Calculated properties

* trimanganese bis(orthophosphate) (P21/c): HSE06 hybrid DFT calculated energy band gap 4.67 eV
* Cs2NaPuBr6 (Fm-3m): HSE06 hybrid DFT calculated energy band gap 3.54 eV
* SrV(AsO4)2 (C2/m): HSE06 hybrid DFT calculated energy band gap 3.12 eV
* IrV2S4 (C2/m): r2SCAN meta-GGA calculated energy band gap 0.00 eV
* Ca4PBr5 (C2/m): HSE06 hybrid DFT calculated energy band gap 2.88 eV
* Eu3ReO6 (P21/c): HSE06 hybrid DFT calculated energy band gap 0.30 eV
* SrCaGeS4 (P21/m): r2SCAN meta-GGA calculated energy band gap 2.76 eV
* CsAlThSe4 (P21/m): r2SCAN+rVV10 calculated energy band gap 2.22 eV
* Ag2AuV3S6 (P-62m): r2SCAN meta-GGA calculated energy band gap 0.00 eV
* K3LaGe2O7 (P63/mmc): HSE06 hybrid DFT calculated energy band gap 4.83 eV
* Y2CoS (Cmcm): r2SCAN meta-GGA calculated energy band gap 0.00 eV
* Ba3Ga2O6 (I4/mmm): HSE06 hybrid DFT calculated energy band gap 2.42 eV
* In2BP3O12 (P63/m): HSE06 hybrid DFT calculated energy band gap 6.06 eV
* BaSb2B4O12 (C2/c): HSE06 hybrid DFT calculated energy band gap 5.48 eV
* CeAsTe (I4/mmm): HSE06 hybrid DFT calculated energy band gap 0.00 eV
* ScNbO4 (C2/c): HSE06 hybrid DFT calculated energy band gap 4.92 eV [experimental value: ScNbO4 (monoclinic wolframite-type, P2/c): band gap = 4.8 eV (powder, UV-vis diffuse reflectance)]
* LiBiOS (Pca21): HSE06 hybrid DFT calculated energy band gap 1.39 eV
* KBC9N3F5 (P21/c): HSE06 hybrid DFT calculated energy band gap 5.34 eV
* GdDyS2Cl2 (Pmm2): HSE06 hybrid DFT (remark: 4f levels left out) calculated energy band gap 3.79 eV
* Ca5Bi3O (I4/mcm): HSE06 hybrid DFT calculated energy band gap 0.00 eV
* MgZn3Al3 (P63/m): r2SCAN meta-GGA calculated energy band gap 0.00 eV
* LaMgSn (P4/nmm): r2SCAN meta-GGA calculated energy band gap 0.00 eV
* K2MoF5 (C2/c): HSE06 hybrid DFT calculated energy band gap 4.01 eV
* adamantane (C10H16) (P-421c): HSE06 hybrid DFT calculated energy band gap 6.53 eV